Calculated properties

Formula & Symmetry & System & experimental value & Method & Remark & Result \\
\hline
IrAsBr$_2$ & P3m1 & - & - & r2SCAN+rVV10 & - & field gradient Vzz (Ir) -0.40 ×10²¹ V/m²; field gradient's asymmetry (Ir) 0.00; quadrupole coupling size (Ir) 7.84 MHz; highest NQR line (Ir) 3.92 MHz \\
Bi2Sb2Te3Se3 & R3m & holes & - & r2SCAN with spin–orbit coupling & The undoped crystal's own electrons and holes change the coefficient by 10 μV/K or more up to 10¹⁹ per cm³ at 300 K, up to 10²⁰ at 600 K and up to 10²⁰ at 900 K, and the second set's often at heavier doping and lower temperature too. Those values hang on the gap, and on giving electrons and holes the same relaxation time. r2SCAN usually makes a gap too narrow. HSE06 gives these bands a gap of 0.06 eV & Seebeck coefficient at 300 K (doping 1e+18 per cm³) 160 μV/K; Seebeck coefficient at 300 K (doping 1e+21 per cm³) 17 μV/K \\
hexagonal LaBr$_3$ & - & geometry optimized at the r²SCAN+rVV10 level & optical gap = 5.4 eV (10 K, synchrotron luminescence excitation spectra) & G0W0 from r2SCAN & - & calculated band gap 5.56 eV \\
B-type Sc$_2$O$_3$ & - & O-site N (N$_{\mathrm{O}}$), 2a site, fractional coordinates 0, 0, 0, growth limit where the defect forms most readily & - & r2SCAN with HSE06 band edges & - & formation energy with Fermi level at valence band top (charge +2) -0.56 eV \\
HfZrO$_4$ & Cmmm & Zr-site W (W$_{\mathrm{Zr}}$) & - & r2SCAN with HSE06 band edges & further charges may be stable & zero phonon line (hole capture at charge +1) 3.21 eV; relaxation energy (hole capture at charge +1) 1.13 eV; mean phonon energy (hole capture at charge +1) 80 meV; emission peak if radiative (hole capture at charge +1) 2.08 eV; emission width at 300 K (hole capture at charge +1) 0.74 eV \\
WNiRh$_6$ & C2/m & - & - & r2SCAN & - & Curie temperature 65 K; mean field temperature 79 K; Curie Weiss temperature 79 K; magnon bandwidth 76 meV; spin wave stiffness 316 meV Å²; exchange stiffness 0.92 pJ/m \\
Ti$_2$Mn$_2$Ir$_2$ZnAl & P$\bar{4}$m2 & - & - & r2SCAN & - & quadrupole coupling size (Ir) 58.1 MHz; highest NQR line (Ir) 29.8 MHz \\
Ba$_2$RhZn & P6$_3$/mmc & - & - & r2SCAN+rVV10 & - & net magnetic moment 0.00 μB/atom \\
MnCo$_5$Pt$_6$ & P2/m & - & - & r2SCAN & - & field gradient's asymmetry (Mn) 0.06 \\
VFe$_4$Ni$_3$ & Immm & - & - & r2SCAN with spin–orbit coupling & - & magnetic anisotropy constant 0.34 MJ/m³; magnetic anisotropy energy 0.028 meV per magnetic atom; magnetic anisotropy field 0.62 T; magnetic hardness parameter 0.48; bound on the energy product 374 kJ/m³ \\
Na5IrO6 & C2/m & - & - & r2SCAN & - & spin wave stiffness 135 meV Å²; exchange stiffness 0.76 pJ/m \\
Ag$_5$Au & Cmmm & 197Au Mössbauer spectrum & - & r2SCAN & - & quadrupole splitting (Au) -0.04 mm/s \\
LaPd$_2$In & P6$_3$/mmc & neutral In monovacancy (V$_{\mathrm{In}}$), In-rich & - & r2SCAN & ends as Pd on In's site beside a vacancy of Pd & formation energy 1.98 eV \\
Y2WO6 & P2/c & electrons & - & HSE06 with spin–orbit coupling & The electrons are so heavy that they may hop rather than move in bands, which the calculation assumes & highest power factor over relaxation time (900 K) 10 ×10¹⁰ W/(m K² s) \\
alpha-GeTe & - & - & shear modulus = 23.4 GPa (ultrasonic pulse-echo time of flight), Young's modulus = 50.9 GPa (resonant ultrasound spectroscopy at room temperature), Poisson's ratio = 0.25 (rhombohedral, ceramic, 300 K, derived from ultrasonic sound velocities) & HSEsol & - & isotropic shear modulus 32.8 GPa; isotropic Young's modulus 78.1 GPa; isotropic Poisson's ratio 0.189; elastic constant C11 107 GPa; elastic constant C12 20.1 GPa; elastic constant C13 24.0 GPa \\
CaOs$_2$O$_6$ & P$\bar{3}$1m & - & - & r2SCAN & - & quadrupole coupling size (Os) 255 MHz; highest NQR line (Os) 127 MHz \\
Sc$_3$PdPt$_2$Ga$_3$ & P$\bar{6}$2m & - & - & r2SCAN & - & field gradient Vzz (Pt) 44.8 ×10²¹ V/m²; field gradient's asymmetry (Pt) 0.00 \\
Ru2AuAl3 & Cmmm & - & - & r2SCAN & - & field gradient's asymmetry (Ru) 0.14; field gradient Vzz (Au) 29.8 ×10²¹ V/m²; field gradient's asymmetry (Au) 0.17 \\
BaCa2BiAs & P4mm & - & - & HSE06 with spin–orbit coupling & - & undoped conductivity over relaxation time (a, 900 K) 0.0012 ×10¹⁸ per Ω m s; undoped conductivity over relaxation time (c, 900 K) 0.00074 ×10¹⁸ per Ω m s \\
Ti$_2$IrPt & P4/mmm & - & - & r2SCAN & - & field gradient Vzz (Ir) 4.44 ×10²¹ V/m²; field gradient's asymmetry (Ir) 0.00 \\
K$_2$BaHgAs$_2$ & Pmc2$_1$ & - & - & r2SCAN+rVV10 & - & field gradient Vzz (Hg) 46.5 ×10²¹ V/m²; field gradient's asymmetry (Hg) 0.01 \\
MnRu$_4$Al$_3$ & Pmmm & - & - & r2SCAN with spin–orbit coupling & - & orbital moments (spins along c, Mn) 0.022 μB; orbital moments (spins along b, Mn) 0.023 μB \\
Cu$_2$PO$_4$ & P$\bar{1}$ & absolute temperature 300 K & - & r2SCAN & - & frequency below which heat is carried in 100 nm grains (50%) 101 cm-1 \\
WN$_2$ & Fd$\bar{3}$m & N antisite on the W site (N$_{\mathrm{W}}$) & - & r2SCAN with HSE06 band edges & further charges may be stable; From another starting structure this defect rearranged the whole cell, so a lower form exists, its energies are upper limits, and its levels may be wrong & transition level above valence band (+3/+2) 1.18 eV; transition level below conduction band (+3/+2) 0.19 eV \\
Mg2GeO4 & Imma & Cl on O's site, site 8i at 0.22 0.25 0.0, in the growth that favours it most & - & r2SCAN with HSE06 band edges & further charges may be stable & formation energy with Fermi level in mid gap 1.01 eV \\
Ag2HgGeSe2S2 & Fmm2 & - & - & HSE06 with spin–orbit coupling & - & undoped conductivity over relaxation time (a, 600 K) 0.0020 ×10¹⁸ per Ω m s; undoped conductivity over relaxation time (a, 900 K) 0.054 ×10¹⁸ per Ω m s; undoped conductivity over relaxation time (b, 600 K) 0.0019 ×10¹⁸ per Ω m s; undoped conductivity over relaxation time (b, 900 K) 0.053 ×10¹⁸ per Ω m s; undoped conductivity over relaxation time (c, 600 K) 0.0015 ×10¹⁸ per Ω m s; undoped conductivity over relaxation time (c, 900 K) 0.041 ×10¹⁸ per Ω m s \\
Cs2B12Cl12 & R-3 & at 300 K & - & r2SCAN & - & four phonon percent of heat carrying phonons scattering 20; tunnelling percent of conductivity 45 \\
Hf$_2$CrSi$_2$ & C2/m & - & - & r2SCAN with spin–orbit coupling & - & magnetic anisotropy constant 0.015 MJ/m³; magnetic anisotropy energy 0.0078 meV per magnetic atom \\
CsAg$_2$AuS$_2$ & C2/m & 197Au Mössbauer spectrum & - & r2SCAN+rVV10 & - & quadrupole splitting (Au) -5.26 mm/s; field gradient Vzz (Au) -49.5 ×10²¹ V/m²; field gradient's asymmetry (Au) 0.08 \\
SrAuScS3 & Pnma & - & - & r2SCAN & - & field gradient Vzz (Au) 23.3 ×10²¹ V/m²; field gradient's asymmetry (Au) 0.10 \\
MgCd$_4$S$_5$ & I$\bar{4}$ & native Cd interstitial (Cd$_{\mathrm{i}}$), at the allowed chemical potentials that minimize its formation energy & - & r2SCAN+rVV10 with HSE06 band edges & further charges may be stable & formation energy with Fermi level in mid gap 0.65 eV \\
LaTeS & P4/nmm & - & - & r2SCAN+rVV10 & - & daylight through a 10 nm film 61 % \\